| Formula | Space group | Case | Method | Remark | Result | experiment |
|---|---|---|---|---|---|---|
| (100)-oriented BeHgS2 surface | Pna21 | 9.6 Å thin film | r2SCAN | - | surface energy per unit area 0.4 J m-2 | - |
| In4NP3 | Pmm2 | neutral P-on-In antisite (next to 1 N), 32-atom cell, from the pure elements | SevenNet-0 (machine-learned potential) | - | defect formation energy 0.1 eV | - |
| (110)-oriented Ba2Zr3O8 surface | C2/m | 17.2 Å thin film | PBEsol | - | surface energy per unit area 0.9 J m-2 | - |
| Hf3TiAl8 | R3m | point defect Nb_Hf (next to 12 Al, 1 Hf and 3 Ti), substituted fraction x = 1/12 | HSE06 | - | substitution energy 0.6 eV | - |
| W4Mo4SeSTe14 | P1 | - | SCAN+rVV10 | doubtful | harmonic average of the effective mass of holes over crystal directions 2.583 mₑ | - |
| r-BN | R3m | - | GW (G0W0@r2SCAN) | - | computed maximum bandgap in the neighbourhood of the Fermi energy 5.774 eV; computed HOMO-LUMO gap 5.774 eV | optical gap 5.95 eV (3-layer polytype, 8 K, micro-photoluminescence) |
| SrLa2AlO | P2/m | point defect N_O, substituted fraction x = 1/6 | r2SCAN+D4 | - | substitution energy 2.8 eV | - |
| (110)-oriented Y3PdCu2 surface | P4/mmm | 9.7 Å thin film | PET-OMat-S (machine-learned potential) | - | surface energy per unit area 0.9 J m-2 | - |
| Y2BiTe | R-3m | (11-20) surface, 4.4 Å film | r2SCAN | doubtful | D(E) averaged from about 0.2 eV below to about 0.2 eV above EF 0.728 states/eV per atom | - |
| Rh | - | (0001)-oriented film, roughly 13 Å in thickness, outermost Rh sites occupied by Pd | EV93 | - | computed band-gap energy 0.0 eV | - |
| TaVAl6 | P4/mmm | point defect Ge_Al (next to 8 Al and 4 V), dopant: Ge, 8.33% | r2SCAN | - | D(E) averaged from about 0.4 eV below to about 0.4 eV above EF 0.299 states/eV per atom | - |
| (001)-oriented MnSi2 surface | I4/mmm | 14.6 Å thin film | BLYP+SOC | doubtful: it includes the strain energy of another functional's geometry | surface energy per unit area 0.9 J m-2 | - |
| Ru6TaMo5Ni4 | Fmm2 | - | MACE-MPA-0 (machine-learned potential) | - | bulk modulus B 266 GPa | - |
| PtS2 | - | point defect Fe_Pt in a sheet, dopant: Fe, 25% | HSE06 | - | net spin magnetic moment per cell 2 Bohr magnetons; maximum local spin moment 2.495 Bohr magnetons | - |
| 4H-SiC | - | point defect Mn_Si (site 2 of 2), substituted fraction x = 1/16 | MACE-MPA-0 (machine-learned potential) | - | substitution energy 2.4 eV | - |
| SnSi2GeSe8 | C2 | - | PBEsol | - | longitudinal wave velocity of the polycrystalline aggregate 2.753 km s⁻¹; polycrystalline transverse sound velocity 1.604 km s⁻¹; Debye temperature derived from elastic moduli 176.1 K | - |
| Cd4OSe2S | Pc | - | WC | doubtful: it includes the strain energy of another functional's geometry | mixing energy relative to Cd4OS3 and Cd4OSe3 in the Pmn21 structure -0.725 meV/atom | - |
| VP2S6 | R3 | 2D sheet, 1-layer slab | r2SCAN+rVV10 | - | cleaving energy 0.3 J m-2 | - |
| Ta2W3S9Se | R3m | neutral point defect Vac_S (site 7 of 9), 45-site supercell, all Δμ = 0 relative to the elemental phases | MACE-MPA-0 (machine-learned potential) | doubtful: it includes the strain energy of another functional's geometry | defect formation energy 2.4 eV | - |
| LiAlCu6 | P4/mmm | - | PBEsol | - | V/N 12 Å³/atom | - |
| In5GaP2Sb4 | Pmm2 | Mg substituting for In (site 4 of 5), 1 in 10 | rMS-RPBEl | doubtful | net spin magnetic moment per cell 0.112 Bohr magnetons; maximum local spin moment 0.019 Bohr magnetons | - |
| FeRh2S4 | I41/amd | neutral Rh vacancy, 28-atom cell | mBEEF | - | D(E) averaged from about 0.4 eV below to about 0.4 eV above EF 0.582 states/eV per atom | - |
| (0001)-oriented α-Ga2O3 surface | - | 6.7 Å thin film | HSE06@PBE | - | computed minimum direct energy gap 4.812 eV | bulk Ga2O3 (α (corundum), R-3c): smallest direct gap 5.3 eV |
| RbLiAg2Br4 | I222 | - | HSE06 | - | computed maximum bandgap in the neighbourhood of the Fermi energy 3.015 eV; computed HOMO-LUMO gap 3.015 eV | - |